First-principles data

Cs$_{2}$AgYCl$_{6}$ (Fm-3m, No. 225), (001) in-plane biaxial strain of +1% | DFT-LDA | theoretical minimum direct band gap: 3.913 eV
Y$_{2}$ScBN$_{4}$ (Cm, No. 8), at the lattice parameters of Y$_{2}$AlBN$_{4}$ | DFT (PBE) | theoretical minimum direct band gap: 2.055 eV
InGaP$_{2}$ (P3m1, No. 156), (0001) in-plane biaxial strain of +0.8% | AM05 | theoretical minimum direct band gap: 0.437 eV [lab value: unstrained InGaP2 (alloy, F-43m): band gap = 1.9 eV (295 K)]
MgZnO$_{2}$ (R3m, No. 160), at 2 gigapascals | DFT (PBEsol) | theoretical minimum direct band gap: 1.427 eV [lab value: MgZnO2 (alloy, P63mc): band gap = 4.5 eV (film)]